Computed values

Measurements on Ba4Ga4SnSe12 (P-421c) find a volume of 28.69 Å³/atom (153 K, diffraction). PBEsol gives Ba$_4$Ga$_4$SnSe$_{12}$ (P$\bar{4}$2$_1$c) an atomic volume of 28.3 A^3/atom. Experiment gives LiBa4Ga5Se12 (P-421c) a = 13.591, c = 6.515 Å (93 K, diffraction). PBE predicts that LiBa4Ga5Se12 (P-421c) has a cell parameter a of 13.849 Å and a c of 6.585 Å. When BiOI (P4/nmm) is measured, the smallest direct gap is 1.94 eV (298 K, optical absorption). B3LYP gives matlockite-type BiOI (r2SCAN+rVV10 optimized structure) (remark: it relaxed far from the starting structure) a calculated minimum direct energy gap of 3.02 eV. Experimentally, Tl3PS4 (Pnma) has a band gap of 2.2 eV (from P K emission and absorption edges, error 0.3 eV, X-ray emission and absorption). HSEsol gives Tl$_3$PS$_4$ (Pnma) a calculated energy band gap of 2.64 eV.